r²SCANh predicts that Ni₄SnSiO₈ [F4̄3m] (collinear uudd ordering) has a calculated band gap of 2.95 eV. PBEsol predicts that MoCl₃ [Pm3̄m] has a calculated band gap of 0.00 eV. HSE06 predicts that HgPbMn₂Te₄ [C2/m] has a calculated band gap of 0.00 eV. Experimentally, Sr2PbO4 (Pbam) has an optical gap of 1.75 eV (roughly, at room temperature, by diffuse reflectance, on a powder). M08-SO predicts that Sr₂PbO₄ [P2₁/c] has a calculated band gap of 5.72 eV.